Calculated properties

Compound; Space group; System; Theory; Remark; Result; observed
Ag2ZrCl6; R-3; (0001) surface, 17.5 Å film; HSE12s; -; theoretical lowest direct bandgap 4.193 eV; -
RuNbO4; R-3m; -; PBEsol; -; electronic density of states near the Fermi level (within about 0.4 eV) 0.770 states/eV per atom; -
CoAgCu; P2/m; -; HSE06; -; magnetization M 0.72 μB/atom; -
Ir3Se2Te4; C2/m; (100) surface, film thickness 9.7 Å; BLYP; -; electronic density of states near the Fermi level (within about 0.2 eV) 0.574 states/eV per atom; -
TaMoS2Se2; Pmc2_1; 2D form, 4 layers thick; r²SCAN+rVV10; -; cleavage energy 0.39 J m-2; -
LaIr2GaGe; P4/nmm; (100) surface, film thickness 12.6 Å; r²SCAN+D3(BJ); -; work function φ 3.76 eV; -
YHBrI; P6_3mc; 2D form, 4 layers thick; r²SCAN+D3(BJ); doubtful; E_vac − E_CBM 2.56 eV; -
In8P7As; Amm2; neutral In vacancy (site 2 of 6), 32-atom cell; r2SCAN; doubtful: the moment doesn't fit the electron count, so bands are partly filled on this k-mesh; "net spin magnetic moment per cell 0.716 Bohr magnetons; maximum local spin moment 0.104 Bohr magnetons"; -
Hf4IrZn3; Pmmm; neutral N interstitial, 32-atom cell; r2SCAN; -; electronic density of states near the Fermi level (within about 0.4 eV) 0.479 states/eV per atom; -
Mg13Mn; C2/m; (110) surface, film thickness 14.2 Å; HSE06; not the ground state; theoretical bandgap energy 0.00 eV; -
NiCu5; P-3m1; (11-20) surface, film thickness 5.0 Å; MEAM (force field); -; surface energy per unit area 1.47 J m-2; -
α-cristobalite GeO2; P4_12_12; -; LDA; -; mean atomic volume 13.7 Å^3/atom; GeO2 (P42/mnm): volume = 9.20 Å³/atom (diffraction)
Sn2Ge2BSi7; Cm; distant pair; r²SCAN+SOC; doubtful: it includes the strain energy of another functional's geometry; defect–defect interaction energy (negative if attractive) -0.175 eV; -
NiCu3; P4/mmm; -; PBEsol; -; theoretical bandgap energy 0.00 eV; Cu0.75Ni0.25 (alloy, Fm-3m): band gap = 0 eV (metallic, no gap)
Ag3Cd2BiO6; C2/m; (010) surface, film thickness 10.1 Å; HSE06; doubtful: this k-mesh is coarse for a metal; ionization potential 5.73 eV; -
B8 AlP; -; substitutional Pd impurity at the Al site, site fraction 1/24; r2SCAN; -; substitutional energy 0.68 eV; -